First-principles data

* Zn-Ni-Cu compound Zn2NiCu in P4/mmm: r2SCAN in-plane ρ_0 × λ (⊥ c) 9.518 10⁻¹⁶ Ω m², ρλ product along [001] 6.723 10⁻¹⁶ Ω m²
* CsKMnF2Cl4 in I-4m2: WC magnetic moment 0.33 Bohr magnetons per atom
* YZr3Co6Al2 in R3m: r²SCAN+rVV10 mean density of states in a window of roughly ±0.4 eV centred on E_F 0.975 states/eV per atom, E_mix (ref. Zr2Co3Al and Y2Co3Al, both R-3m) 20.07 meV per atom
* ordered AlSb0.25P0.75 in P2_1: HSE06 theoretical band gap 1.14 eV
* magnesium beryllium carbide MgBe3C8 in Immm: r²SCAN+rVV10 highest zone-center phonon frequency of the computed cell 2059 cm⁻¹
* SnMo3Se8 in R-3: PBEsol bulk modulus B_0 96 GPa
* AgCsH2I4 in I422: HSE06 formation energy per atom -0.42 eV atom⁻¹
* AuNO2F6 in P2/m, at 2 GPa: PBEsol+D3(BJ) average volume per atom 11.8 Å3/atom
* lanthanum titanium phosphide LaTiP2 in R-3m, on the lattice of LaScP2: PBEsol+DMFT largest persistent d-electron local moment in the paramagnet 0.274 μB, max. instantaneous d moment 1.564 μB, quasiparticle mass renormalisation 1.243
* gadolinium copper oxide GdCuO2 in P6_3/mmc, at 1.5 GPa: EV93 maximum local spin moment 6.734 μB
* indium gallium aluminum arsenide In3Ga3AlAs7 in R3m, on the lattice of In3Ga3AlSb7: r²SCAN+D3(BJ)-ATM theoretical band gap 0.00 eV
* cesium rubidium gold bromide CsRb2Au3Br6 in C2/m: r2SCAN ρ 3.646 g cm⁻³, average nearest-neighbour interatomic distance 2.684 Å, a 9.829 Å, b-axis lattice constant 17.03 Å, length of lattice vector c 8.164 Å, cell angle beta (conventional cell) 113.6 deg
* titanium tantalum silicide Ti3TaSi2 in Cmmm: r2SCAN mean density of states in a window of roughly ±0.2 eV centred on E_F 0.739 states/eV per atom, intraband plasma frequency ω_p (isotropic average) 3.447 eV, product of resistivity and electron mean free path, averaged over directions 13.44 10⁻¹⁶ Ω m²
* sodium chloride NaCl in P4_2/mnm: r2SCAN formation energy per atom -1.98 eV atom⁻¹; vs experiment: NaCl (NaCl type, Fm-3m): formation enthalpy = -413 kJ/mol (298 K)
* ordered CaHf0.5Zr0.5Sb0.5P1.5 in Pm, -1% biaxial strain in the (001) plane: PBEsol average volume per atom 21.7 Å3/atom
* moganite (SiO2) in C2/c, +1.5% biaxial strain in the (100) plane: HSE12s (remark: doubtful) theoretical smallest direct gap 8.221 eV, ΔE vs. the undeformed cell 0.848 meV per atom, mean in-plane stress (negative in compression) 0.821 GPa; vs experiment: unstrained SiO2 (P42/mnm): optical gap = 8.75 eV (single crystal, 290 K, optical absorption threshold)